With r2SCAN+rVV10, we obtain for intermetallic Li5Ir2 (No. 127) a volume of 14.7 Å³ per atom.

With r2SCAN meta-GGA, we obtain for Ca2LuSbO6 (P21/c) a volume of 12.8 Å³ per atom.

With r2SCAN+rVV10, we obtain for TlAsSe2 (R-3m) a volume of 25.3 Å³ per atom. Measurements on TlAsSe2 (P21/c) find a volume of 27.29 Å³/atom (293 K, diffraction).

Calculations on AcTcN3 (actinium technetium nitride) (No. 221) with r2SCAN+rVV10 yield a volume of 12.6 Å³ per atom.

With r2SCAN+rVV10, we obtain for SrPtAs (strontium platinum arsenide) (No. 194) a volume of 23.3 Å³ per atom.

With r2SCAN meta-GGA, we obtain for GaGeO(BO3) (Pnma) a volume of 11.7 Å³ per atom.

Calculations on BiSn2Te4 (bismuth tin telluride) (No. 166) with DFT (PBEsol) yield a volume of 31.9 Å³ per atom.

With r2SCAN+rVV10, we obtain for Ag3CuBr4 (silver copper bromide) (No. 221) a volume of 22.6 Å³ per atom.